Calculated properties

formula; space group; case; functional; remark; V/N [Å3/atom]; expt.
Cs2YAsSe; P-6m2; +2.4% uniaxial strain along [11-20]; PET-OMat-S (machine-learned potential); doubtful: it relaxed to a cell whose proportions differ from the given one's by over 8%; 49.4; -
ZnSnAsSb; R3m; -2% uniaxial strain along [1-100]; PET-OMAD-S (machine-learned potential); -; 27.5; -
YScAlN3; P3m1; +1.6% uniaxial strain along [1-100]; PET-OMat-S+D3(BJ) (machine-learned potential); -; 11.3; -
C; Fd-3m; -; DFT (PBEsol); -; 5.6; volume 5.67 Å³/atom (323 K, diffraction)
TaW2Mo2C5; P3m1; at 3 GPa; DFT (PBE); -; 10.6; -
FeNi2Ge; P4/mmm; -; DFT (PBE); not the ground state; 11.7; -
Na3H6TaO7; R3; +1.6% biaxial strain in the (0001) plane; PET-MAD-S 1.6+D3(BJ) (machine-learned potential); -; 9.8; -
D019 Ti3Ga; -; -; PET-OMAD-S (machine-learned potential); -; 15.7; volume 16.54 Å³/atom (diffraction)
ZrMnSi; Pnma; spins alternating (010) planes; DFT (PBEsol); -; 15.2; -
TmMg; Pm-3m; -; DFT (PBE); -; 28.8; volume 26.24 Å³/atom (diffraction)
BSbO4; P6422; -; DFT (PBEsol); -; 14.6; -
In2AlP3; P3m1; +2% biaxial strain in the (11-20) plane; PET-OMat-S (machine-learned potential); -; 25.1; -
schreibersite (Fe3P); -; -; PET-OMat-S (machine-learned potential); -; 11.1; -
In2O3; Pbcn; -1% biaxial strain in the (100) plane; PET-MAD-S 1.6 (machine-learned potential); -; 12.2; unstrained In2O3 (R-3c): volume 12.61 Å³/atom (diffraction)
BiS2; C2/m; +1.6% uniaxial strain along [100]; MACE-MPA-0+D3(BJ) (machine-learned potential); -; 23.2; -
IrRhCo2; R-3m; -; DFT (PBE); -; 12.9; -